According to TASK, BeCdMg4S6 (P2/m) has an electron effective mass m* of 0.37 m_e.
According to DFT-LDA, AgZnIn2 (R-3m) has a DOS within ~0.2 eV of E_F of 0.316 states/eV per atom.
At the r2SCAN meta-GGA level, HfSr3GeO7 (I4mm) shows a unit-cell edge length a of 4.006 Å, a unit cell dimension c of 20.23 Å, a crystallographic density D_x of 6.402 g/cc and a mean nearest-neighbour distance of 2.101 Å.
According to GFN1-xTB (tight binding), Sn3GeSi8 (Cm) (-1.5% uniaxial strain along [001]) has a volume per atom of 26 A^3/atom.
According to HSE06 hybrid DFT, CSe2 (Pa-3) has a calculated band gap of 3.2 eV.
According to HSE06 hybrid DFT, MgAgCuSiSe2Te2 (C2) has a calculated band gap of 1.4 eV.
According to r2SCAN meta-GGA, Al2LuYO6 (P-3m1) (+1% uniaxial strain along [1-100]) has a unit-cell edge length a of 3.438 Å, a unit cell dimension c of 11.39 Å, a crystallographic density D_x of 5.932 g/cc, a mean nearest-neighbour distance of 1.925 Å, a shortest Al nearest-neighbour distance of 1.806 Å and a distance from aluminum to the furthest atom in its first coordination sphere of 1.990 Å.
At the DFT (PBEsol) level, GeN (Pnnm) shows a G_Hill of 56.78 GPa, an E_VRH of 135.1 GPa, an isotropic Poisson ratio (VRH) of 0.190, an aggregate compressional wave velocity V_P of 5.494 km s⁻¹ and an aggregate shear-wave velocity V_S of 3.400 km s⁻¹.
According to PET-OMAD-S (machine-learned potential), WVSi2C4 (P3m1) (remark: without LO-TO splitting) has an ω_max(Γ) of 795 cm^-1.
At the DFT (PBEsol) level, Ta2W6Cr3 (C2/m) (remark: without LO-TO splitting) shows an ω_max(Γ) of 256 cm^-1.
According to PBEsol+DMFT, Nb2Co (I4/mcm) has a largest long-lived d-shell local moment in the paramagnetic state of 0.098 Bohr magnetons, a largest instantaneous d-electron local moment of 1.746 Bohr magnetons and a quasiparticle mass renormalization of 1.169.
At the DFT (PBEsol) level, Mo3CrC2N2 (P3m1) shows a bulk elastic modulus of 372 GPa.
At the DFT (PBEsol) level, Pt2Si3 (P63/mmc) (at 4 GPa) shows a DOS within ~0.2 eV of E_F of 0.277 states/eV per atom.
At the PET-OMat-S (machine-learned potential) level, NiAs-type BiPt (P6_3/mmc) shows a second-order elastic constant C44 of 27.05 GPa, an isotropic Poisson ratio (VRH) of 0.370, an aggregate compressional wave velocity V_P of 3.223 km s⁻¹, an aggregate shear-wave velocity V_S of 1.463 km s⁻¹ and a Debye temperature from elastic constants of 171.2 K. Experimentally, BiPt (P63/mmc) has a Debye temperature of 158 K (from the low-temperature heat capacity, on a single crystal).
At the DFT (PBEsol) level, Bi2NbTaP2 (Pm) shows a crystallographic density D_x of 10.31 g/cc, a mean nearest-neighbour distance of 2.649 Å, a unit-cell edge length a of 8.285 Å, a cell parameter along the b axis of 3.375 Å, a unit cell dimension c of 8.927 Å and a lattice angle β of the conventional cell of 103.4 degrees.
According to HSE06 hybrid DFT, Re2WV2 (R-3m) has a calculated band gap of 0.0 eV.